First-principles data

revPBE gives Fe4Co(001) surface [No. 15] (6.6 Å thick) (remark: doubtful) an E_vac − EF of 4.0 eV.
optB88-vdW gives Au2AgSn(001) surface [No. 63] (4.9 Å thick) an E_vac − EF of 4.8 eV.
GGA-PBEsol predicts that the (110) surface of Pt2Mo-type MoNi2 [Immm] (10.5 Å film) has an E_vac − EF of 5.0 eV.
r²SCAN predicts that MnCo3(110) surface [No. 47] (4.0 Å thick) (remark: doubtful: the cells may differ in a second way, such as a distortion that only some of them made, so their differences needn't come from the stated change) has an E_vac − EF of 4.3 eV.
GGA-PBEsol gives the (001) surface of PdSe2 [Pa-3] (6.3 Å film) an E_vac − EF of 5.0 eV. In the lab, PdSe2 (puckered pentagonal layered, Pbca) shows a work function of 4.88 eV (film, 20 layers, Kelvin probe force microscopy).
DFT-LDA predicts that WAl5(10-10) surface [No. 182] (12.6 Å thick) has an E_vac − EF of 4.3 eV.
PW91 gives I_{Te} (next to 3 Bi and 3 Sn) in a sheet of SnBiSbTe4 (1 in every 16 substituted) an E_vac − EF of 4.0 eV.
DFT-LDA predicts that a sheet of MoTe2 [P21/m] (2 layers) has an E_vac − EF of 4.7 eV. Measurements on MoTe2 (1T' (monoclinic), P21/m) find a work function of 4.5 eV (film, UPS).
GGA-PBEsol predicts that the (100) surface of HfNiGeSi [Pmn21] (7.8 Å film) has an E_vac − EF of 4.2 eV.
GGA-PBEsol predicts that TaNbN(11-20) surface [No. 156] (6.2 Å thick) has an E_vac − EF of 3.7 eV.
GGA-PBEsol predicts that B20 MnSi(001) surface (8.9 Å thick) has an E_vac − EF of 4.3 eV.
GGA-PBEsol predicts that OsRhAl2(110) surface [No. 225] (12.7 Å thick) has an E_vac − EF of 5.0 eV.
DFT-LDA predicts that Br_{S} in a sheet of WS2 (1 in every 24 substituted) (remark: doubtful) has an E_vac − EF of 4.3 eV.
GGA-PBEsol predicts that TiNbO4(100) surface [No. 119] (7.8 Å thick) has an E_vac − EF of 3.8 eV.
PBE+D3(BJ) gives a two-dimensional crystal of NbSeTe [No. 164] (5 layers thick) (remark: doubtful) an E_vac − EF of 5.3 eV.
GGA-PBE predicts that As_{S} in a sheet of TiSnSSe3 (1 in every 6 substituted) has an E_vac − EF of 5.3 eV.
DFT-LDA predicts that TiMo(010) surface [No. 65] (4.7 Å thick) has an E_vac − EF of 4.8 eV.
GGA-PBE predicts that W3Ge2Si4(100) surface [No. 42] (9.2 Å thick) has an E_vac − EF of 4.4 eV.
r²SCAN gives Ag2CuSn(100) surface [No. 31] (7.1 Å thick) an E_vac − EF of 4.5 eV.
GGA-PBE predicts that Hf2ZrCN2(010) surface [No. 44] (6.8 Å thick) has an E_vac − EF of 2.5 eV.
GGA-PBEsol gives FeSi-type RuSi(001) surface (9.5 Å thick) an E_vac − EF of 4.7 eV.
PBEsol+D3 gives a (111) film of In (about 10 Å thick, with Sr for the outermost In) an E_vac − EF of 2.4 eV.
r²SCAN gives Pt3Ag2(001) surface [No. 12] (9.0 Å thick) an E_vac − EF of 4.4 eV.
SCAN gives D022-TiGa3(100) surface (5.7 Å thick) an E_vac − EF of 4.4 eV.